[optPBE-vdW] Nb3B4 (Immm), +2.4% [100] uniaxial strain: density of states within about 0.2 eV of the Fermi level = 0.299 states/eV per atom
[GGA-PBEsol] Pb2CdSn3S6 (C2/m): energy of formation = -0.49 eV/atom
[SOGGA] Hf11Ru (Immm): volume = 20.6 Å³/atom
[rVV10] C2H6Hg (P21/c), [001]–[010] shear strain: +1.12%: energy relative to the unstrained cell = 0.031 meV/atom, shear stress = 0.080 GPa
[revTPSS] TiSi3C4 (Amm2): calculated band gap = 1.41 eV
[HSE] MgY2Ni9 (R3m), +1.5% biaxial strain in the (10-10) plane: density of states within about 0.4 eV of the Fermi level = 0.267 states/eV per atom, spin polarisation near the Fermi level = 7.51 %, largest spin moment on one atom = 0.703 μB
[TPSS] CaHfN2 (Imma), P-1 order (remark: doubtful: it includes the strain energy of another functional's geometry): energy relative to the R-3m order = 157.0 meV/atom
[HSE06+D3(BJ)] Hf2ZrS4Te2 (P3m1) (remark: doubtful: it includes the strain energy of another functional's geometry): energy of formation = -1.55 eV/atom
[r2SCAN+SOC] Au8In2SnPbSb4 (Cmmm): volume = 23.2 Å³/atom
[r²SCAN] Zr2TaSb (P4/mmm): density = 9.563 g/cm³, mean distance to the nearest neighbour = 3.025 Å, lattice constant a = 3.651 Å, lattice constant c = 6.320 Å, mean distance from the Ta site to its 10 nearest neighbours = 3.051 Å
[LDA] SnPt2SSe5 (P3m1), +2% biaxial strain in the (0001) plane: density of states within about 0.2 eV of the Fermi level = 0.155 states/eV per atom
[PBE0] Tb2O2Te (I4/mmm): calculated band gap = 2.62 eV
[PET-MAD-S 1.6 (machine-learned potential)] Ga6AlN3As4 (Imm2): volume = 17.2 Å³/atom
[r²SCAN] C14 TaCo2 (P63/mmc), +4.5% uniaxial strain along [11-20]: volume = 12.6 Å³/atom; vs lab value: unstrained TaCo2 (Fd-3m): volume = 12.59 Å³/atom (diffraction)
[r²SCAN] Co4ZnAl3 (P4/mmm), on the lattice of Co4ZnGa3: density of states within about 0.2 eV of the Fermi level = 0.275 states/eV per atom, shear modulus (Hill average) = 125.8 GPa, Young's modulus (Hill average) = 306.8 GPa, elastic constant C11 = 311.5 GPa, elastic constant C12 = 116.1 GPa, elastic constant C13 = 118.6 GPa
[HSE] MgSnSSe (P63mc), using the CdSnSSe cell parameters: calculated band gap = 1.86 eV
[LDA] CS14 (R-3m): calculated band gap = 1.81 eV
[GAM] CrFeH (Pmma), +1.5% (100) biaxial strain: density of states within about 0.2 eV of the Fermi level = 0.855 states/eV per atom, energy relative to the unstrained cell = 5.177 meV/atom, mean in-plane stress, positive in tension = 8.063 GPa
[GGA-PBEsol] Sc3Te2Se2 (C2/m): calculated band gap = 0.00 eV
[r²SCAN] CaCu2Sn2 (Cmcm): density = 6.293 g/cm³, mean distance to the nearest neighbour = 2.729 Å, lattice constant a = 6.292 Å, lattice constant b = 6.196 Å, lattice constant c = 10.95 Å, shortest distance from Sn to another atom = 2.576 Å
[GGA-PBEsol] Mn2STe (I-42d) (remark: not the ground state): calculated band gap = 0.00 eV
[r²SCAN] V3Re3Sb2 (R32): density = 13.00 g/cm³, mean distance to the nearest neighbour = 2.548 Å, lattice constant a = 7.014 Å, lattice constant c = 8.586 Å, mean distance from the Re site to its 14 nearest neighbours = 2.884 Å
[SevenNet-0 (machine-learned potential)] MgNiPtIn (P4/mmm): volume = 15.8 Å³/atom
[MACE-MPA-0 (machine-learned potential)] Mo2As2P (Cm): volume = 16.7 Å³/atom
[HSE] Ag3P11 (Cm), -2% biaxial strain in the (100) plane: onset of strong absorption (10 per μm) = 2.345 eV, reflectance at 589 nm = 34.92 %, refractive index at 589 nm = 3.878, extinction coefficient at 589 nm = 0.202, refractive index at 193 nm = 1.939, extinction coefficient at 193 nm = 2.378
[LAK] BaVSe2H (P4/mmm) (remark: not the ground state): largest spin moment on one atom = 1.950 μB
[AM05] epsilon-Fe3N, AFM ↑↓↑↓: largest spin moment on one atom = 1.420 μB, energy relative to the parallel start = 144.7 meV per Fe atom; vs lab value: Fe3N (P6322): ordered moment = 2 μB (powder, for Fe, SQUID magnetometry)
[LDA] MgHg3S2Se2 (R-3m), using the MgPb3S2Se2 cell parameters: calculated band gap = 0.00 eV
[GGA-PBEsol] α-Al4SiC4: shear modulus (Hill average) = 124.6 GPa, Young's modulus (Hill average) = 301.9 GPa, elastic constant C11 = 362.5 GPa, elastic constant C12 = 122.5 GPa, elastic constant C13 = 53.89 GPa
[r²SCAN] Sn2Cu5S7 (C2), -1.2% (100) biaxial strain: lattice constant a = 12.20 Å, lattice constant b = 5.324 Å, lattice constant c = 8.399 Å, density = 4.786 g/cm³, mean distance to the nearest neighbour = 2.296 Å, shortest distance from Cu to its first shell of neighbours = 2.265 Å; vs lab value: Sn2Cu5S7 (C2): a = 12.058, b = 5.406, c = 8.503 Å (293 K, synchrotron powder diffraction, on the paper's own axes)
[r²SCAN] FeInO4 (I41md): density = 5.913 g/cm³, mean distance to the nearest neighbour = 1.855 Å, lattice constant a = 6.517 Å, lattice constant c = 6.206 Å, mean distance from the In site to its 6 nearest neighbours = 2.115 Å
[GGA-PBEsol] Ti5Rh (C2/m): volume = 15.6 Å³/atom